- SiI2CH3* → CH3* + SiI2* on Si-terminated NbSi2(10-12): harmonic transition-state theory on RPBE//rev-vdW-DF2 (remark: the surface itself rearranges) log10 of the backward rate constant in s⁻¹ (300 °C, per site at unit coverages) 3.0
- Ni(cyclo[CCHCHCHCH])Cp adsorbed on Ni-terminated δ-Ni2Si(100) (axes b < a < c): rev-vdW-DF2 shortest bond from adsorbate Ni to surface Si 2.32 Å, shortest bond from adsorbate Ni to surface Ni 2.63 Å, shortest bond from adsorbate C to surface Ni 2.09 Å, longest C-C bond length within the adsorbate 1.48 Å, longest Ni-C bond length within the adsorbate 2.02 Å
- Cl adatom on Ir(111) precovered with 7.8 Cl atoms per nm², 1.03 nm² cell: RPBE//rev-vdW-DF2 (remark: the same calculation in rev-vdW-DF2 missed its lab check on clean surfaces; the search may have missed a lower arrangement of the layer) adsorption energy (negative if bound) -1.54 eV, change in adsorption energy from the clean surface (positive if weaker) 1.03 eV
- (0001)-oriented wurtzite AlN between shorted (110)-oriented molybdenum electrodes, 12 cation planes thick, bcc Mo strained to fit the film, abrupt single-domain model: LDA on r²SCAN+rVV10 geometries (remark: not checked against measurements) out-of-plane electric field in the film (negative if it opposes the polarization) 2.1 MV/cm
- W(CH3C(CH2)(CH3)N)((CH3)3CN)(ads) → W((CH3)3CN)(ads) + CH3C(CH2)(CH3)N(ads) on W(110): r²SCAN+rVV10//rev-vdW-DF2 (remark: this method puts whole depositions too far uphill; a ligand is bound by another atom than usual; a bond is so stretched that an adsorbate may be little more than its pieces) reaction energy (each species adsorbed separately) -0.23 eV
- wurtzite-structure ZnO with 33.3% of its cation sites occupied by Mg, (0001) film at +2% biaxial strain, one quasi-random Zn32Mg16O48 cell: r²SCAN+rVV10 mean Bader charge of Zn 1.28 e, mean Bader charge of Mg 1.74 e, mean Bader charge of O -1.43 e
- bare Mo(110), reaction Hthd → thd* + H* (by O-H scission; Hthd = 2,2,6,6-tetramethyl-3,5-heptanedione (enol)), 1.54 nm² cell, gas at 10 Pa: transition-state theory on optB88-vdW//r²SCAN+rVV10 (remark: r2SCAN+rVV10 missed its lab check on sticking probabilities) log10 of the net rate per site in s⁻¹, ignoring competing reactions (150 °C) 4.3, log10 of the net rate per site in s⁻¹, ignoring competing reactions (250 °C) 4.2, log10 of the net rate per site in s⁻¹, ignoring competing reactions (350 °C) 4.2, log10 of the net rate per site in s⁻¹, ignoring competing reactions (450 °C) 4.2
- gaseous SiMe2Ph, name: dimethyl(phenyl)silicon: ωB97X-D3(BJ) Hirshfeld charge on the Si atom 0.27 e, Hirshfeld charge on each methyl ligand -0.08 e, Hirshfeld charge on the phenyl ligand -0.11 e, Hirshfeld spin population on the Si atom 0.72, Hirshfeld spin population on each methyl ligand 0.08, Hirshfeld spin population on the phenyl ligand 0.12
- Σ17 (334)[1-10] symmetric tilt grain boundary in bcc Ta: PBEsol + Landauer transport (remark: the same calculation in r2SCAN missed its lab check; may include another fault beside the boundary; a lower structure may exist) specific resistance 0.628 fΩ m², mean electron reflection probability 52.6 %, Landauer conductance per area 0.8373 ×10¹⁵ S/m²
- zinc-blende cadmium monosulfide, antimony at the sulfur position: HSE06 (remark: a further charge may be stable; a charge may not be stable; not checked against measurements) highest stable charge 5 e
- amorphous In-Ga-Zn oxide (In:Ga:Zn = 2:1:3), Zn atom (bonded to 4 O; 2.32 Å from the defect) at an O vacancy holding one H (charge -1; as H on metal; the missing O was bonded to 2 In and 2 Zn; nearest metals Zn at 1.9 Å, In at 1.9 Å, Zn at 2.3 Å, In at 2.6 Å and Zn at 3.7 Å): r²SCAN (remark: not checked against measurements; a learned potential made the glass; it may ionize in a larger cell; metals trap two of the electrons, and in HSE06 such forms are almost never as stable as charge +1; without the cell's charged background, about 0.2 eV higher per unit of positive charge; with the core hole its sign may differ) initial-state Zn 1s binding-energy shift (relative to its element's mean in the defect-free film) 0.17 eV, initial-state Zn 1s binding-energy shift (relative to the same atom without the defect) 0.23 eV
- polar orthorhombic (Pca21) Hf0.5Zr0.5O2 with Ga on 6.25% of the cation sites and compensating vacancies on 1.56% of the O sites, clamped to the polar phase's (111) plane at +3% biaxial strain, in its own lowest orientation, one quasi-random Hf15Zr15Ga2O63 cell: r²SCAN+rVV10 (remark: the best-oriented polar phase is strongly distorted) effective coordination number of O 3.2, mean bond length of O 2.128 Å
- the reaction Al(C2H5)2Br* → Al(C2H5)Br* + C2H5* on Al/Sc-terminated Al3Sc(111): rev-vdW-DF2 (remark: this method missed its lab check) activation barrier from the adsorbed reactant 0.51 eV, energy of the transition state relative to the gas-phase reactant -1.23 eV
- bare Ru(0001), reaction Hf(MeCp)2Me(OMe) → Hf(MeCp)2(OMe)* + Me* (Hf(MeCp)2Me(OMe) = methoxo(methyl)bis(methylcyclopentadienyl)hafnium) at a full inhibitor layer of butanethiol (bound by BuSH → C4H9S* + ½ H2; 5.7 per nm²), 1.57 nm² cell, gas at 10 Pa: transition-state theory on rev-vdW-DF2//r²SCAN+rVV10 (remark: not checked against measurements; a surface atom is drawn up, over an unknown barrier; from a constrained structure, not a true saddle; the inhibitors move aside, over an unknown barrier; with estimated vibrations) Arrhenius activation energy of the reaction from the adsorbed state (250 °C) 6.70 eV, log10 of the rate constant of the reaction from the adsorbed state in s⁻¹ (250 °C) -54.2, log10 of the reaction probability per collision (250 °C) -68.9
- bare Co(0001), reaction Ru(tmm)(CO)3 → C7H5O3Ru* + H* (by C-H scission; Ru(tmm)(CO)3 = tricarbonyl(trimethylenemethane)ruthenium) at a full inhibitor layer of 3-hexyne (bound by hexyne → C6H9* + ½ H2; 3.4 per nm²), less one molecule per cell,, 1.47 nm² cell: rev-vdW-DF2//r²SCAN+rVV10 (remark: not checked against measurements; the reference layer relaxed to a lower form) reaction energy (from the separated reactants to the adsorbed products) -0.27 eV
- InAs (P63mc), I3 (T2) stacking fault on (0001): PBEsol on r²SCAN geometries step in an electron's potential energy across the fault (going towards the cation face) -0.016 eV
- TS2 (aqueous Si–O cleavage by HF2⁻, Si(OSiH3)2(OCH3)-OSiH3 cluster model of SiO2), 3 further explicit waters, etchant at 1 mol/L, associative path; at this point: Si-O breaks and H transfer: B3LYP-D4/C-PCM Si-O distance (bond to the leaving group) 2.353 Å, magnitude of the imaginary frequency 127 cm-1
- GaN (P63mc) with Sn on 6.25% of the Ga sites (2.7×10²¹ cm⁻³), periodic array of neutral dopants, at the undoped r2SCAN lattice, no spin-orbit coupling: TASK on r²SCAN geometries (remark: not checked against measurements) number of free electrons per dopant 1
- gas-phase dissociative ionization e⁻ + Zr(MeCp)Me → Zr(MeCp) + CH3⁺ + 2 e⁻: ωB97M-V//ωB97X-D3(BJ) (remark: not checked against measurements; a ground state's spin is unsure) thermochemical threshold energy at 0 K 12.88 eV
- Heusler Cu2TiIn: r²SCAN lattice constant a 6.199 Å; vs experiment: a = 6.222 Å (diffraction)
- S at the Σ5 (310)[001] symmetric tilt grain boundary in fcc Cu, substituting for Cu, 2.47 solute atoms per nm²: r²SCAN + Landauer transport (remark: this method missed its lab check on pure metals' clean boundaries) specific resistance added to the clean boundary's 0.3 fΩ m², specific resistance 0.454 fΩ m², mean electron reflection probability 34.2 %, Landauer conductance per area 0.7532 ×10¹⁵ S/m²
- OH-terminated amorphous SiO2 (4.1 OH nm⁻²), band of the rock of CH3 bonded to C (mixed with the rock of CH3 bonded to N; rock of CH2 bonded to C and N; the highest in wavenumber of 4 such; one mode per cell) at the reacting site after the step O-H* + Hf(NEtMe)4 → O-Hf(NEtMe)3* + HNEtMe, 1.5 nm² cell: r²SCAN+rVV10 (remark: such values missed their lab check in r2SCAN+rVV10; one small patch, and a learned potential made the glass; the product may have lower forms) harmonic wavenumber 1231 cm-1
- O_i defect in amorphous In-Zn oxide, cation ratio In:Zn = 1:3, at a site where it rests at charge 0 as a peroxide ion, with O bonded to Zn at 1.94 Å, In at 2.17 Å, and O bonded to Zn at 1.98 Å, In at 2.24 Å, In at 2.63 Å, Fermi level at the conduction band minimum, against ½O2: r²SCAN (remark: a learned potential made the glass; not checked against measurements, and a related check on crystals missed; one site in one model; includes a lasting rearrangement of the glass) formation energy (charge -2) -0.25 eV
- neutral Ge–Si bond hydrolysis in Ge(SiH3)(OH)2–SiH3 (SiGe cluster model) in water, 3 further explicit waters, in pure water, associative path: ωB97M-V/SMD//B3LYP-D4 (remark: this method missed its lab check) electronic energy of the product complex relative to the separated reactants -52.8 kJ/mol
- clean Si(111)-2×2 with adatoms, neutral Al atom on Si's site, 1.54 nm² cell: r²SCAN+rVV10 (remark: this method missed its lab check; the reference has a trapped carrier, so it depends on that one's depth) segregation energy from the sixth atomic layer to an adatom's place (negative if favourable) -1.24 eV, segregation energy from the sixth atomic layer to the top atomic layer (a site that bears an adatom) (negative if favourable) -0.84 eV, segregation energy from the sixth atomic layer to the top atomic layer (a threefold site) (negative if favourable) -0.55 eV, segregation energy from the sixth atomic layer to the second atomic layer (negative if favourable) -0.53 eV, segregation energy from the sixth atomic layer to the third atomic layer (negative if favourable) -0.34 eV
- amorphous MoO3 with 4.1 OH per nm² (a model of molybdenum's native oxide) versus amorphous SiO2 with 4.1 OH per nm², initial uptake of HfCl4 after the inhibitor 3-hexyne (100 Pa; a layer with a one-molecule gap in each cell wherever it stays), precursor at 10 Pa: transition-state theory on HSE06-D3(BJ)//r²SCAN+rVV10 (no better than guessing on published processes) (remark: r2SCAN+rVV10 missed its lab check on sticking probabilities; first steps on ideal surfaces, not a film's selectivity; one patch of a glass that a learned potential made; the slab has a lower form; this approach missed its lab check on selectivity; uptake on oxidised Mo is rough) log10 of the uptake rate on oxidised Mo over that on SiO2 (150 °C) -0.2, log10 of the uptake rate on oxidised Mo over that on SiO2 (250 °C) -0.4, log10 of the uptake rate on oxidised Mo over that on SiO2 (350 °C) -0.7
- amorphous InGaZnO4 with a low mass density of 5.24 g cm⁻³, Zn atom (bonded to 4 O at 1.88 to 2.43 Å), defect-free, quenched sample 3: r²SCAN (remark: such values missed their lab check; a learned potential made the glass) quadrupole coupling C_Q of ⁶⁷Zn 41.4 MHz, field-gradient asymmetry η 0.41
- bimolecular gas-phase abstraction step H + WO2Cl2 → WO2Cl + HCl: ωB97M-V//ωB97X-D3(BJ) (remark: this method missed its lab check on transition metals' reaction enthalpies; strong spin-orbit coupling is left out) reaction enthalpy at 298 K 5.8 kJ/mol, Gibbs energy of reaction at 100 °C and 1 bar -15.2 kJ/mol, Gibbs energy of reaction at 200 °C and 1 bar -20.3 kJ/mol, Gibbs energy of reaction at 300 °C and 1 bar -25.2 kJ/mol, Gibbs energy of reaction at 400 °C and 1 bar -29.7 kJ/mol
- gaseous AgCl(PH3), name: chloro(phosphine)silver: binary-encounter-Bethe (BEB) theory on Hartree-Fock orbitals with an ωB97M-V threshold (remark: not checked against measurements; Hartree-Fock's electronic state may differ from DFT's) total electron-impact ionization cross section at 70 eV 12.9 Å², total electron-impact ionization cross section at 100 eV 12.5 Å², total electron-impact ionization cross section at 200 eV 9.97 Å², total electron-impact ionization cross section at 500 eV 5.92 Å², total electron-impact ionization cross section at 1000 eV 3.61 Å²
- antiparallel bilayer of CdI2-type PbCl2 on InSe in AbbA CbA stacking, sites lettered from the bottom, anions in capitals, strained to a common lattice: HSE06-D3(BJ) on r²SCAN+rVV10 geometries (remark: not checked against measurements; sensitive to the layer spacing, which this method didn't relax) energy relative to AbbA BaC stacking -1.60 meV per unit cell
- AlCl3I on the Al-terminated (110) surface of Al3Ta: optB88-vdW//rev-vdW-DF2 (remark: the same calculation in rev-vdW-DF2 missed its lab check; some starts fell apart, so it may be short-lived) formation energy (against Al(s), HCl(g), HI(g) and H2(g)) -6.55 eV
- a free-standing (001) film of 3 cation layers cut from polar orthorhombic (Pca21) HfO2, polar axis c, with 1 × (OH⁻ added on the positive face and H⁺ added on the negative face) per 26 Å² cell: r²SCAN+rVV10 (remark: not checked against measurements) surface stress along the cell's 5.01 Å edge (positive if tensile) 1.74 N/m, surface stress perpendicular to the cell's 5.01 Å edge (positive if tensile) -0.68 N/m, magnitude of the shear surface stress along the cell's 5.01 Å edge 1.76 N/m